Calculated properties

Crystal	Symmetry	Case	Functional	Remark	Result	measured
VFeCoRh	#47	-	PBEsol+DMFT	-	maximum long-time d-shell magnetic moment in the paramagnetic phase 0.942 Bohr magnetons; instantaneous d-shell moment (maximum over sites) 2.015 Bohr magnetons; quasiparticle mass enhancement 1.944	-
Ni2Ge3Si	#39	1.5 GPa	PBEsol	-	volume 14.1 Å³/atom	-
Pd9CuSn2	P4/mmm	-	MS2	doubtful: it includes the strain energy of another functional's geometry	formation enthalpy -0.37 eV/atom	-
Ag3Hg2F7	#139	16 GPa	PBEsol	doubtful: the gap is so narrow that the bands may be crossed or inverted	calculated bandgap 0.06 eV	-
W3MoS8	#44	2 GPa	HSE06	-	calculated direct gap Eg,dir 2.088 eV	Mo0.25W0.75S2 (alloy, P63/mmc): optical gap = 1.9 eV (1 layer, reflectance contrast at room temperature)
C4H20B4Cl2N2O6	#2	ε = +2.4% along [010], all other strain components zero	rVV10	-	strain-induced change in total energy 0.532 meV per atom; axial stress under uniaxial loading (tensile positive) 0.746 GPa	-
Pb4SnSe3Te2	#160	-	PET-OMat-S (machine-learned potential)	-	formation enthalpy -0.47 eV/atom	-
Pb7SnSe8	Fm-3m	-	PBEsol	-	formation enthalpy -0.52 eV/atom	-